DFT results

formula	space group	case	lab value	method	remark	result
triclinic C₁₄H₁₄N₄O₆	P1̄	-	-	PET-MAD-S 1.6+D3(BJ) (machine-learned potential)	without LO-TO splitting	highest Γ-point phonon frequency 3462 cm-1
LiNbO3-type NiO₃Ti	-	-	-	r2SCAN	not the ground state	G_VRH 85.07 GPa; isotropic Young's modulus in the Voigt–Reuss–Hill (VRH) scheme 224.0 GPa; C11 334.8 GPa; C12 151.6 GPa; C13 141.4 GPa; C33 299.5 GPa
cubic MoO₂	Fm3̄m	-	-	HSE06	-	highest spin magnetic moment among all atomic sites 1.846 μ_B
trigonal Pt₂S₆V	P3̄m1	at 8 GPa	-	rev-vdW-DF2+SOC	-	N(E) within ~0.2 eV of E_F 0.305 states/eV per atom; highest spin magnetic moment among all atomic sites 1.236 μ_B; largest orbital moment magnitude on any atom 0.026 μ_B
hexagonal AsBiK₆	P6̄m2	-	-	HSE06	-	calculated bandgap 0.52 eV
Sr3Zr2Se7	I4/mmm	-	-	PET-OMat-S (machine-learned potential)	-	average volume per atom 29.5 Å³ per atom
orthorhombic AlB₄N₅	Imm2	-	-	HSE06	-	calculated direct band gap 4.738 eV; median of the optical transition energies 12.91 eV
TiMoTaO6	P-31c	-3% uniaxial strain along [11-20]	-	r2SCAN	-	highest spin magnetic moment among all atomic sites 2.405 μ_B; energy difference ΔE with respect to the unstrained lattice 8.940 meV/atom; uniaxial normal stress (compression negative) -8.131 GPa
rhombohedral ordered Mg₀.₅Cd₀.₅Se₀.₅Te₀.₅	R3m	+2% isotropic strain within the (101̄0) plane	-	HSE06	-	unit cell dimension c 22.19 angstrom; crystal density 4.530 g/cm^3; mean distance to the closest neighbouring atom 2.695 angstrom; shortest Cd–neighbor distance in the first coordination shell 2.690 angstrom; longest Cd bond length in the first coordination shell 2.805 angstrom; lattice strain perpendicular to the (101̄0) planes -1.859 %
trigonal BGa₃N₂P₂	P3m1	at 9 GPa	-	PBEsol	-	average volume per atom 13.1 Å³ per atom
trigonal Co₂MoTi₃	P3̄m1	-	-	MACE-MPA-0 (machine-learned potential)	-	K_0 182 GPa
monoclinic C₂Eu	C2/c	-	C2Eu (I4/mmm): saturation moment per atom = 2.333 μB (magnetization)	r2SCAN	-	net magnetic moment μ 2.30 Bohr magnetons per atom
rhombohedral GePt₄Te₅	R3̄m	+1.2% isotropic strain within the (112̄0) plane	-	r2SCAN	-	N(E) within ~0.2 eV of E_F 0.464 states/eV per atom; energy difference ΔE with respect to the unstrained lattice 3.208 meV/atom; avg. in-plane stress (+ = tension) 1.892 GPa
CdInBr3	Pnma	-	-	LDA	-	calculated bandgap 1.81 eV
rhombohedral ordered Sn₀.₄Ge₀.₆	R3m	-	-	r2SCAN	-	calculated bandgap 0.00 eV
β-brass (CuZn)	Pm-3m	+1.5% biaxial strain in the (111) plane	-	PBEsol	-	N(E) within ~0.2 eV of E_F 0.247 states/eV per atom; ⟨v_F⟩ 12.93 10⁵ m/s; energy difference ΔE with respect to the unstrained lattice 4.041 meV/atom; avg. in-plane stress (+ = tension) 3.940 GPa